DFT results

With DFT-LDA, we obtain for HgZn₄Te₅ in P3m1 a harmonic average of the effective mass of holes over crystal directions of 0.201 mₑ. With HSE06 hybrid DFT, we obtain for Ga₃Al₄P₇ in R3m a calculated bandgap of 2.17 eV. Calculations on LaAuInGa₂ in Imm2 with BLYP yield a mean atomic volume of 24.5 Å³ per atom. With HSE06 hybrid DFT, we obtain for B1 indium monoarsenide a near-Fermi-level density of states (DOS, window half-width ≈ 0.4 eV) of 0.463 states/eV per atom. With r2SCAN meta-GGA, we obtain for Sc₃HfZr₂Ru₆ in Immm a mean atomic volume of 16.7 Å³ per atom. With PET-OMat-S (machine-learned potential), we obtain for La₃CoAl₃Si₂ in P6̄2m a lowest optical phonon frequency at Γ (imaginary shown as negative) of 99.38 cm-1. With r²SCAN+D3(BJ)-ATM, we obtain for BaTaBiO₆ in P312 a calculated bandgap of 1.94 eV. With PET-OMat-S (machine-learned potential), we obtain for Ta₃CrMo₂ in P4/mmm (lattice parameters set to Ta₃WMo₂ values) a lowest optical phonon frequency at Γ (imaginary shown as negative) of 59.19 cm-1. With PET-OMat-S (machine-learned potential), we obtain for Ta₂V₃Mn in R3̄m (lattice parameters set to Zr₂V₃Mn values) (remark: without LO-TO splitting) a maximum zone-center phonon frequency (no LO-TO splitting) of 329 cm-1. With PET-OMat-S (machine-learned potential), we obtain for Ni5SiAs in P4/mmm (-1% uniaxial strain along [001]) a lowest optical phonon frequency at Γ (imaginary shown as negative) of 138.8 cm-1. Calculations on ZrHfAg in P4/nmm (lattice parameters set to ZrTaAg values) with HISS+SOC yield a calculated bandgap of 0.00 eV. With r²SCAN+D3(BJ), we obtain for Ca₂YS₃ in P3̄m1 (-3% uniaxial deformation along [0001]) a near-Fermi-level density of states (DOS, window half-width ≈ 0.2 eV) of 0.223 states/eV per atom, a ΔE vs. the undeformed cell of 6.205 meV atom⁻¹ and an axial stress under uniaxial loading (tensile positive) of -2.968 GPa. With HSE06 hybrid DFT, we obtain for Mg₂TiGeSe₆ in R3 a mean atomic volume of 22.4 Å³ per atom. Calculations on rock-salt BaO in Fm-3m with DFT (PBEsol) yield a density of 6.158 g/cm^3, a mean distance to the closest neighbouring atom of 2.744 angstrom, a length of lattice vector a of 5.489 angstrom and a mean distance between the barium site and the 6 closest atoms of 2.744 angstrom. As measured, BaO (Fm-3m) has a density of 5.992 g/cm³ and a = 5.53 Å (rock salt). With SevenNet-l3i5+D3(BJ) (machine-learned potential), we obtain for CsAuO₂ in C2/m a lowest optical phonon frequency at Γ (imaginary shown as negative) of 46.53 cm-1. Calculations on In₄GaP₃As₂ in R3m (+1.5% uniaxial deformation along [112̄0]) with MACE-MPA-0 (machine-learned potential) (remark: without LO-TO splitting) yield a maximum zone-center phonon frequency (no LO-TO splitting) of 327 cm-1. With SevenNet-l3i5 (machine-learned potential), we obtain for PbRe2O6 in P-31m a Voigt–Reuss–Hill shear modulus of 17.44 GPa, a Hill-averaged Young's modulus of 48.29 GPa, a C11 of 120.8 GPa, a C12 of 76.67 GPa, a C13 of 43.86 GPa and a C33 of 82.24 GPa. Calculations on KVBr6 in F-43m with SCAN (remark: doubtful: it includes the strain energy of another functional's geometry) yield a ΔHf of -1.18 eV atom⁻¹. With r2SCAN meta-GGA, we obtain for TiNbNi in Ima2 a density of 7.336 g/cm^3, a mean distance to the closest neighbouring atom of 2.537 angstrom, a length of lattice vector a of 4.857 angstrom, a unit-cell parameter b of 6.095 angstrom, a cell parameter along the c axis of 6.100 angstrom and a mean distance between the titanium site and the 15 closest atoms of 2.953 angstrom. With DFT (PBEsol), we obtain for AuIrSe₂ in R3̄m a B0 of 108 GPa. With DFT (PBEsol), we obtain for InPdF₃ in Pm3̄m a highest zone-center phonon frequency of the computed cell of 449.5 cm-1. With HISS+SOC, we obtain for Zn₃CdSe₄ in Amm2 a calculated bandgap of 2.46 eV. In experiments on Zn3CdSe4 (alloy, F-43m), the band gap is 2.46 eV (film, 15 K, photoluminescence). Calculations on NiNb in P2₁/m with r2SCAN meta-GGA yield a mean atomic volume of 14.1 Å³ per atom. Calculations on Ag2GaBSe3S in P1 with r2SCAN meta-GGA yield a static dielectric constant κ of 10.5.